Calculated properties

r²SCAN run on Ca2ZnSn (P4/mmm) finished: a-axis length = 5.232 Å, lattice parameter c = 3.867 Å, density ρ = 4.146 g/cm^3, ⟨dNN⟩ = 3.253 Å
HSE06 run on ordered Zr0.5Ti0.5Zn5 (C2/m, #12) finished: average volume per atom = 16 Å^3/atom
SevenNet-0 (machine-learned potential) run on TaMo3CN3 (P3m1) finished: average volume per atom = 12 Å^3/atom
PET-OMat-S (machine-learned potential) run on Mg6AgGa2 (P-62m, #189) finished: Hill shear modulus = 25.23 GPa, Hill-averaged Young's modulus = 64.24 GPa, elastic tensor component C11 = 89.89 GPa, elastic tensor component C12 = 34.44 GPa, elastic tensor component C13 = 25.37 GPa, elastic tensor component C33 = 76.82 GPa
r²SCAN+rVV10 run on Ni2CuAl (P4/mmm) finished: ΔEf = -0.4 eV per atom [expt.: Ni2CuAl (alloy, Pm-3m): formation enthalpy -0.4032 eV/atom (high-temperature direct reaction calorimetry)]
PBEsol run on ScCuMnGe2 (I-4m2, #119), on the lattice of YCuMnGe2 (remark: without LO-TO splitting) finished: top zone-centre optical mode = 258 1/cm
MACE-MPA-0 (machine-learned potential) run on TaMoSi (Cmcm, #63) finished: ΔEf = -0.4 eV per atom
PET-MAD-S 1.6 (machine-learned potential) run on Ti3Si5C8 (P3m1, #156) finished: average volume per atom = 11 Å^3/atom
PBEsol run on ordered WSi0.75Ge1.25 (Imm2, #44) finished: average volume per atom = 14 Å^3/atom
PET-MAD-S 1.6+D3(BJ) (machine-learned potential) run on RbRhSe2 (R3m, #160) finished: lowest optical-branch frequency at the BZ center (negative for an imaginary mode) = 80.82 1/cm
PBEsol run on Ca5B3O9F (Cm, #8), at 4 GPa finished: lowest optical-branch frequency at the BZ center (negative for an imaginary mode) = 10.13 1/cm, mean electronic dielectric constant ε∞ = 3.026, long-wavelength refractive index n∞ averaged over polarisation directions = 1.740
r²SCAN run on LuTaO4 (C2/m) finished: me* = 1.05 m₀